DFT results

r²SCAN run on Nb₆GaC₄ in Cmcm, species: O2 finished: energy released on O₂ uptake = 7.97 eV per molecule, first-step gravimetric O₂ capacity = 1.4 %
r²SCAN run on LaNiIn₄ in Cmcm finished: theoretical band gap = 0.0 eV
r²SCAN+D4 run on beta-GaTe finished: enthalpy of formation = -0.4 eV per atom [measured: GaTe (C2/m): formation enthalpy -78 kJ/mol (298 K, calorimetry)]
HSE06 run on GaBr2 in Pnna finished: volume per atom = 37 Å^3/atom
AMSET without the carriers' screening of phonons (r²SCAN's bands fitted to HSE06's, with spin-orbit coupling) run on Ge₂TeS₂ in Cc finished: AMSET hole drift mobility at T = 600 K = 6 cm²/Vs, thermoelectric power from AMSET for 10¹⁹ holes/cm³ at 600 K = 436 μV K⁻¹, AMSET hole mobility along the second-best axis at 600 K = 6 cm²/Vs, 1/τ_POP (holes, pure crystal, 600 K) = 232.0 per ps, fraction of hole scattering due to polar phonons in the pure crystal at 600 K = 83 %, AMSET electrical conductivity at 600 K for a hole concentration of 10¹⁹ cm⁻³ = 8 S/cm
r²SCAN run on Sr₃Nb₂O₇ in Cmcm finished: G = 72 GPa, elastic modulus (E) = 187 GPa
r²SCAN run on Mg3TcN4 in P-1 finished: enthalpy of formation = -0.7 eV per atom
r²SCAN run on Lu2InC in P63/mmc finished: magnetic moment per atom = 0.0 μB/atom
Boltzmann equation in r²SCAN+rVV10 run on Sb2AsS2 in C2/m finished: average frequency-normalised phonon linewidth at room temperature (Boltzmann transport, r2SCAN) = 10.79 %
r²SCAN+rVV10 run on Ca₂AsI in R3̄m finished: volume per atom = 30 Å^3/atom [measured: volume 31.10 Å³/atom (diffraction)]
r²SCAN run on Li₂CdSnS₄ in Pmn2₁ (remark: without LO-TO splitting) finished: maximum zone-center phonon frequency (no LO-TO splitting) = 397 1/cm
r²SCAN run on RbPt₂Se₃ in R3̄m finished: maximum directional lattice thermal conductivity at room temperature from the Boltzmann transport equation with r2SCAN = 3.24 W/(m·K)
r²SCAN run on In₃GaO₆ in R3̄ finished: high-frequency dielectric constant = 4.24, minimum optical phonon frequency at q = 0 = 104 1/cm, highest zone-centre phonon wavenumber with the longitudinal-optical (LO) correction = 671 1/cm
r²SCAN run on Ac₂HgO₂ in I4/mmm finished: volume per atom = 25 Å^3/atom
G0W0@r²SCAN (with r²SCAN's spin-orbit coupling added) run on MgBe₂Te₃ in Cc finished: theoretical G0W0+SOC direct band gap = 3.67 eV, theoretical difference between the direct and fundamental band gaps (G0W0+SOC) = 0.55 eV
r²SCAN run on Ti₃Pd₂ in P4/mmm (remark: the magnetic order is undecided) finished: maximum atomic magnetic moment μ_max = 0.68 μB, magnetization = 0.08 T, magnitude of the spin polarisation of the Fermi-level density of states = 2 %, min(E_non-FM) − EFM = -7 meV per magnetic atom
r²SCAN run on Er4Os7Ge6 in Im-3m finished: volume per atom = 17 Å^3/atom
r²SCAN run on Sc2NbN3 in P-3m1 finished: mass density = 5.64 g/cc, energy above the convex hull of competing phases = 81 meV per atom, E_coh = 6.70 eV per atom, D(EF) = 0.21 per eV per atom
r²SCAN run on HfPd in Cmcm finished: volume per atom = 18 Å^3/atom
HSE06 run on Pb(OH)Cl in C2/m finished: theoretical Eg^dir = 3.82 eV
r²SCAN run on MgZn₄S₅ in Cmc2₁ finished: enthalpy of formation = -1.1 eV per atom
r²SCAN+U run on NbVO4 in C2/m (remark: without scattering by spins) finished: κph,a (300 K, r2SCAN+U BTE) = 7.24 W/(m·K), lattice thermal conductivity along the b axis at room temperature (BTE, r2SCAN+U) = 10.96 W/(m·K), c-axis lattice thermal conductivity at room temperature from the Boltzmann transport equation with r2SCAN+U = 8.41 W/(m·K), lattice thermal conductivity along the most conductive direction at room temperature (BTE, r2SCAN+U) = 10.96 W/(m·K), directionally averaged isotopically pure lattice thermal conductivity κ_lat at room temperature from the Boltzmann transport equation with r²SCAN+U = 8.79 W/(m·K)
G0W0@r²SCAN run on Ni₆SbTe₂ in I4mm finished: excited-electron lifetime at 2 eV from one-shot GW = 5.1 fs, inelastic mean free path of electrons at 2 eV from one-shot GW = 2.7 nm, inelastic mean free path of electrons at 5 eV from one-shot GW = 1.6 nm, quasihole lifetime at 2 eV from one-shot GW = 2.2 fs, G0W0 hole inelastic mean free path at 2 eV = 0.2 nm
Boltzmann equation in r²SCAN, with Se's mass set to 32.1 run on Ag₃Ga₃SiSe₈ in P4̄, temperature: 300, mass of: Se, mass: 32.1 finished: average lattice thermal conductivity at room temperature (BTE, r2SCAN) with the atomic mass of one element changed = 0.83 W/(m·K), lattice thermal conductivity along the most conductive direction at room temperature (BTE, r2SCAN, atomic mass of one element changed) = 0.88 W/(m·K), κ_lat along the lowest-conductivity axis (T = 300 K, BTE, r²SCAN, mass of one atomic species changed) = 0.72 W/(m·K), ratio of maximum to minimum directional lattice thermal conductivity at room temperature from the Boltzmann transport equation with r2SCAN and an altered atomic mass for one element = 1.22, mean phonon thermal conductivity of the isotopically pure crystal at room temperature from the Boltzmann transport equation in r2SCAN, with the mass of one element altered = 0.83 W/(m·K), mean phonon Γ/ω at room temperature (r2SCAN BTE, atomic mass of one species altered) = 2.89 %
HSE06 run on As₂S₅ in Fdd2 finished: theoretical band gap = 3.0 eV [measured: As2S5 (amorphous): optical gap 2.2 eV (optical absorption edge)]
Boltzmann equation in r²SCAN+rVV10 run on Cd₄Te₃Se in Pmm2 finished: ratio of coherence conductivity κc to total lattice thermal conductivity κL at room temperature (BTE with the r2SCAN functional) = 3.05 %, ratio of maximum to minimum directional lattice thermal conductivity at room temperature from the Boltzmann transport equation with the r2SCAN functional = 1.13, lattice thermal conductivity along the least conductive direction at room temperature (BTE, r2SCAN) = 3.47 W/(m·K), r2SCAN+vdW average phonon linewidth-to-frequency ratio at room temperature = 3.1 %, orientation-averaged phonon thermal conductivity at room temperature from r²SCAN Boltzmann transport calculations = 3.66 W/(m·K)
HSE06 run on cubic antiperovskite Ca₃BiN finished: κL along the highest-κL direction (BTE, HSE06, 300 K) = 5.24 W/(m·K), HSE06 lattice thermal conductivity for 50 nm grains normalized to the bulk value at room temperature = 64.9 %
optB86b-vdW run on LiGe₂N₃ in Cmc2₁ finished: volume per atom = 11 Å^3/atom
r²SCAN+U+rVV10 run on Ra₂CuO₂Cl in R3̄m finished: bulk elastic modulus = 46 GPa
Boltzmann equation in r²SCAN run on Li₄OsH₆ in R3̄c finished: ratio of coherence conductivity κc to total lattice thermal conductivity κL at room temperature (BTE with the r2SCAN functional) = 9.45 %, ratio of maximum to minimum directional lattice thermal conductivity at room temperature from the Boltzmann transport equation with the r2SCAN functional = 1.44, lattice thermal conductivity along the least conductive direction at room temperature (BTE, r2SCAN) = 3.69 W/(m·K), average frequency-normalised phonon linewidth at room temperature (Boltzmann transport, r2SCAN) = 5.96 %, average κL (r2SCAN, 300 K) = 4.23 W/(m·K)
G0W0@r²SCAN run on Ti2Al4C5 in R-3m finished: excited-electron lifetime at 2 eV from one-shot GW = 7.0 fs, inelastic mean free path of electrons at 2 eV from one-shot GW = 1.2 nm, inelastic mean free path of electrons at 5 eV from one-shot GW = 0.9 nm, quasihole lifetime at 2 eV from one-shot GW = 4.0 fs, G0W0 hole inelastic mean free path at 2 eV = 1.7 nm
r²SCAN run on La₄BiSe₃ in Pmmm finished: phonon-limited electrical resistivity at room temperature in the lowest-resistivity direction = 31.22 μΩ·cm